First-principles data

AlInSrGe2 (No. 156), (11-20) slab, 8.7 Å film by PBEsol (remark: doubtful: the gap is so narrow that the bands may be crossed or inverted) => theoretical band gap 0.05 eV
SnCuPt4 (No. 12), (100) slab, 6.6 Å film by HSE03+SOC => theoretical band gap 0.00 eV
GaZnAg (No. 107), (110) slab, 12.2 Å film by r2SCAN+rVV10 => theoretical band gap 0.00 eV
Al2BaTe4 (No. 125), (100) slab, 4.2 Å film by evGW0@r2SCAN => theoretical band gap 4.77 eV
Sc6Zr2Ag, (10-10) film, about 15 Å thick (on the ordered crystal's own axes), with Hf for the outermost Sc by HSE06 => theoretical band gap 0.00 eV
TaMnCo2 (Fm-3m), (110) surface, 4.2 Å film by HISS => theoretical band gap 0.00 eV
Y3PdAl3Si2, (10-10) film, about 12 Å thick (on the ordered crystal's own axes), with Lu for the outermost Y by HISS => theoretical band gap 0.00 eV
AlIrTa (No. 189), (10-10) slab, 6.4 Å film by HSE06 => theoretical band gap 0.00 eV
RhSr2 (No. 225), (110) slab, 10.2 Å film by SCAN+rVV10 => theoretical band gap 0.00 eV
CuInTe2 (copper indium telluride) (No. 31), (100) slab, 8.8 Å film by HSE06 => theoretical band gap 1.32 eV; vs experiment: bulk CuInTe2 (I-42d): band gap = 0.95 eV
NbYSi (No. 129), (100) slab, 11.9 Å film by HSE06 => theoretical band gap 0.00 eV
PtB (platinum monoboride), (100) thin film, about 8 Å thick by HSE06 => theoretical band gap 0.00 eV
GaRu5Ti4 (No. 123) by PBEsol => theoretical band gap 0.00 eV
NiCuSbS3 (No. 19), (010) slab, 3.7 Å film by vdW-DF2 => theoretical band gap 0.18 eV
ZnHgMg2S4 (No. 156), (11-20) slab, 9.9 Å film by HSE06 => theoretical band gap 2.76 eV
Hg4S3Se (Pmn21) by HSE06 => theoretical band gap 0.30 eV